According to r2SCAN+U+rVV10, KMnFe2Br8 in P1, #1 has an electron effective mass m_n* (density of states) of 7.3 m_e, a 300 K effective density of conduction-band states N_C of 5e+20 cm^-3, a gap to the next-higher conduction band in the same spin channel of 0.08 eV, an energy separation to the opposite-spin conduction band minimum of 2.56 eV, a hole mass of 7.8 m_e and a DOS effective mass m*_DOS (holes) of 5.3 m_e.
At the r2SCAN+rVV10 level, Y3ZnTe in C2/m, #12 shows an elastic constant C46 of 5.2 GPa.
According to r2SCAN, Fe2Pd4Au3 in C2/m, #12 has a density of states at the Fermi level of 0.65 per eV per atom.
According to HSE06, C18H12 in C2/c has a calculated band gap of 3.10 eV. Experiment gives it an optical gap of 3.3 eV (20 K, transmission EELS).
At the r2SCAN level, Sc5CuAl4 in P4/mmm, #123 shows a worst-axis ρ_0λ of 22.7 ×10⁻¹⁶ Ω m² and a degree of transport spin polarisation of 8 %.
According to r2SCAN+U, Na2SrUF8 in I-4m2, #119 has a U 6d electron count per atom (filled states) of 1.1, a band center ε_6d − E_VBM of occupied U states of -5.49 eV, a U 5f electron count per atom (filled states) of 2.6, a band center ε_5f − E_VBM of occupied U states of -1.06 eV, a F 2p electron count per atom (filled states) of 5.6 and a band center ε_2p − E_VBM of occupied F states of -4.43 eV.
According to r2SCAN, barium zirconium silicate in P-6c2, #188 has a B/G of 2.14, a speed of sound (longitudinal) of 6.85 km s⁻¹, a shear wave velocity of 3.67 km s⁻¹, an average elastic wave velocity v_m of 4.10 km s⁻¹, a Θ_D of 503 K and a minimal lattice thermal conductivity (k_min) of 1.3 W/mK.
According to r2SCAN+U, Rb2NpW3O12 in R-3m has a magnitude of the spin contribution to the neptunium magnetic moment in the presence of SOC of 2.41 μ_B.
According to r2SCAN, YPd4As2 in P42/mnm has a reflectance at 450 nm of 46 %, a reflectance at 550 nm of 52 %, a reflectance at 633 nm of 59 % and a reflectance at 650 nm of 59 %.
According to r2SCAN+rVV10, C13H16N2O3 in P-1 has a distance to the convex hull of 154 meV per atom, an atomisation energy per atom of 4.84 eV/atom and a ρ of 1.44 g/cm^3.
According to r2SCAN+U, Mn3Cr2O8 in C2/m, #12 has an enthalpy of formation of -2.07 eV/atom.
According to r2SCAN, VW2Mo5 in I4/mmm has a first-neighbor distance r(Mo–Mo) of 2.72 Å, a d_NN(V–Mo) of 2.72 Å and a d_NN(W–Mo) of 2.72 Å.
According to r2SCAN+rVV10, Ba6PdSe5 in C2/m, #12 has an elastic constant C44 of 30.5 GPa, an elastic constant C55 of 30.6 GPa, an elastic constant C66 of 22.9 GPa, an elastic constant C15 of -10.8 GPa, an elastic constant C25 of 10.7 GPa and an elastic constant C35 of 0.0 GPa.
According to r2SCAN, TaMn2Pd9 in P4/mmm, #123 has an elastic constant C11 of 232 GPa, an elastic constant C12 of 159 GPa, an elastic constant C13 of 144 GPa, an elastic constant C33 of 225 GPa, an elastic constant C44 of 97.9 GPa and an elastic constant C66 of 103 GPa.
At the r2SCAN level, L21 Co2FeAl shows an interband ε_2 at 3 eV of 17 and an interband ε_2 at 5 eV of 5.9.
According to r2SCAN with spin–orbit coupling, NaLi3TiSe4 in P-43m, #215 has a valence-band spin splitting of 0.00 meV, a VB spin-splitting coefficient α of 0.07 eV Å and a spin splitting of the conduction band of 0.00 meV.